First-principles data

Within r2SCANh, Ag14In7Ga6IrO28 (P-3, trigonal) is found to have a calculated Eg of 1.07 eV.

Within HSE06+D3, Sb2Se2S (R-3m, rhombohedral) is found to have a calculated Eg of 0.00 eV. Measurements on Sb2Se2S (alloy, Pnma) find a band gap of 1.25 eV (nanostructure, optical absorption).

Cu2S (P21) was studied in DFT-r2SCAN, where its calculated Eg equals 0.85 eV. In the lab, Cu2S (phase not stated) shows a band gap of 1.2 eV (0 K).

AgW2Se2S2I (Pc, monoclinic) was studied in G0W0 with spin-orbit coupling, where its calculated Eg equals 1.03 eV.

Within DFT-r2SCAN, Ac2TeSe2 (I-42d, tetragonal) is found to have a calculated Eg of 1.82 eV.

W4IrC3 (P-6m2, hexagonal) was studied in DFT-r2SCAN, where its calculated Eg equals 0.00 eV.

Within DFT-HSE06, RhTaO4 (Cmm2) is found to have a calculated Eg of 1.77 eV.

Bi3Ga5O12 (P1, triclinic) was studied in DFT-HSE06, where its calculated Eg equals 3.59 eV.

In3GaN4 (I-42m, tetragonal) was studied in DFT-HSE06, where its calculated Eg equals 0.96 eV.

Within DFT-HSE06, Hf3TiO8 (P-1, triclinic) is found to have a calculated Eg of 4.59 eV.

Cd2NF (I4_1/amd, tetragonal) was studied in r2SCAN+rVV10, where its calculated Eg equals 0.00 eV. Experimentally, Cd2NF (alloy, Fm-3m) has an optical gap of 2.48 eV (298 K, UV-vis diffuse reflectance).

rock-salt RbF (Fm-3m) was studied in evGW0, where its calculated Eg equals 10.39 eV. Measurements on it find a band gap of 10.4 eV.

Within DFT-r2SCAN, Tl2NbV5O16 (P-1, triclinic) is found to have a calculated Eg of 1.97 eV.

Within HSEsol, CsNa2Ba2H7 (I4/mmm, tetragonal) is found to have a calculated Eg of 3.46 eV.

As6S5 (P1) was studied in DD-r2SCANH with spin-orbit coupling, where its calculated Eg equals 2.24 eV.

Cs2SnTe4 (P-1, triclinic) was studied in DFT-HSE06, where its calculated Eg equals 1.45 eV.

Within DD-r2SCANH with spin-orbit coupling, Rb2AgVSe4 (Fddd, orthorhombic) is found to have a calculated Eg of 2.52 eV.

Within DFT-HSE06, Li2SiB3 (R-3m) is found to have a calculated Eg of 1.84 eV.

ZrGe7O16 (C2, monoclinic) was studied in DFT-HSE06, where its calculated Eg equals 5.73 eV.

ZrSeS (F-43m, cubic) was studied in DFT-HSE06, where its calculated Eg equals 0.82 eV. In the lab, ZrSeS (alloy, P-3m1) shows a band gap of 1.32 eV (optical absorption).

NaBiSe2 (C2/c, monoclinic) was studied in r2SCAN+rVV10, where its calculated Eg equals 0.85 eV.

Within DFT-HSE06, Ba3In2O6 (I4/mmm) is found to have a calculated Eg of 2.10 eV. Experiment gives Ba3In2O6 (I4/mmm) a band gap of 2.8 eV (tetragonal, powder).

Rb2Pd3Se4 (Fmmm) was studied in DFT-HSE06, where its calculated Eg equals 1.61 eV.

tausonite (strontium titanium oxide) was studied in DFT-HSE06, where its calculated Eg equals 3.34 eV. Experiment gives SrTiO3 (Pm-3m) a band gap of 3.18 eV (cubic perovskite).

Within HSE06+D3, perovskite cadmium titanium oxide (Pnma, orthorhombic) is found to have a calculated Eg of 3.81 eV. When it is measured, the band gap is 2.8 eV (powder, diffuse reflectance).

Mg4Cd3Se2S5 (I-4m2, tetragonal) was studied in DFT-HSE06, where its calculated Eg equals 2.36 eV.

Within HSE06+D3, K7AsS2 (Imma, orthorhombic) is found to have a calculated Eg of 0.99 eV.

Within DD-r2SCANH, KNaC2 (Pnma, orthorhombic) is found to have a calculated Eg of 7.49 eV.

Within DFT-HSE06, SrMgO2 (P63/mmc) is found to have a calculated Eg of 4.82 eV.

Within DFT-r2SCAN, Y5Os4Ge10 (P4/mbm, tetragonal) is found to have a calculated Eg of 0.00 eV.

Within r2SCAN+D4, HfMo6S14Br6Cl6 (R-3m, rhombohedral) is found to have a calculated Eg of 2.15 eV.

Within DFT-r2SCAN, Na2NbF6 (P-31m, trigonal) is found to have a calculated Eg of 0.82 eV.